With PET-MAD-S 1.6 (machine-learned potential), we obtain for PdGa3Sn (space group P21/m) a min. optical phonon freq. at Γ (imag. as negative) of 35.86 cm-1. Calculations on a neutral Ni antisite on the Au site in Au2Ni7 (space group No. 162) (gold-rich, 27 atoms/cell) with DFT-HSE06 (remark: doubtful: it includes the strain energy of another functional's geometry) yield a defect formation enthalpy ΔHf of -0.71 eV. With DFT-HSE06, we obtain for the (10-10) surface of MnNi3Ga2 (space group P-3m1) (7.0 Å film) (remark: doubtful: the cells may be in different spin or electronic states, so their differences needn't come from the stated change) an electron work function of 4.46 eV. Calculations on a (110)-oriented surface of Al5Ga4Zn (space group No. 10) (6.1 Å thick film) with DFT-r2SCAN yield a γ_surf of 0.73 J m⁻². With DFT-PBEsol, we obtain for Ta4C2SbAs (space group No. 187) (remark: without LO-TO splitting) a highest phonon wavenumber at q = 0 (without LO–TO splitting) of 650 cm-1. Calculations on a (110)-oriented surface of lutetium polonide (space group No. 225) (6.5 Å thick film) with PET-MAD-S 1.6 (machine-learned potential) yield a γ_surf of 0.59 J m⁻². Calculations on Al5Pd2Ba (space group No. 71) with DFT-PBEsol yield a formation energy of -0.62 eV atom⁻¹. Calculations on Al4Pt3IrSr2 (space group No. 21) with DFT-r2SCAN yield a lattice parameter a of 6.087 Å, a unit cell dimension b of 6.112 Å and a cell parameter along the c axis of 10.42 Å. Calculations on a neutral Cu-site vacancy (next to 8 Cu and 4 Pt) in Cu2PtFe (space group No. 99) (periodic cell with 32 atoms) with DFT-PBEsol yield a mean radial shift ⟨Δr⟩ of the defect's first neighbours (negative if inward) of -0.023 Å and a maximum host-atom displacement of 0.050 Å. Calculations on a Sb-for-Ge substitution in NiNbGe (space group No. 139) (1 out of 10) with r²SCAN+SOC (remark: doubtful: it includes the strain energy of another functional's geometry) yield a substitutional energy of 1.19 eV. Calculations on a F-for-O substitution (site 1 of 4) in ordered Cd0.25Zn0.75O (space group No. 4) (1 out of 16) with SevenNet-l3i5 (machine-learned potential) yield a substitutional energy of -0.79 eV. With DFT-r2SCAN, we obtain for a Na-for-Mo substitution in wolframite-type magnesium molybdate (1 out of 4) a total magnetic moment per cell of 5 μB and a max. atomic spin moment ms of 0.840 μB. Calculations on Cd2Si2SbPAs2 (space group C2) with DFT-PBEsol yield a calculated bandgap of 0.53 eV. With DFT-PBEsol, we obtain for Al2GaIn3N3AsP2 (space group No. 1) a mean density of states in a window of roughly ±0.4 eV centred on EF of 0.221 states/eV per atom and an alloy formation enthalpy from the R3 parent compounds Ga4Al2N3AsP2 and In4Al2N3AsP2 of -18.61 meV per atom. With DFT-PBEsol, we obtain for nickel selenide (space group No. 176) a volume of 20.8 Å3/atom. As measured, NiSe (P63/mmc) has a volume of 15.55 Å³/atom (diffraction). With r²SCAN+rVV10, we obtain for an Al-for-Pt substitution in CaCl2-type platinum dioxide (1 out of 8) (remark: doubtful) a total magnetic moment per cell of 0.214 μB and a max. atomic spin moment ms of 0.016 μB.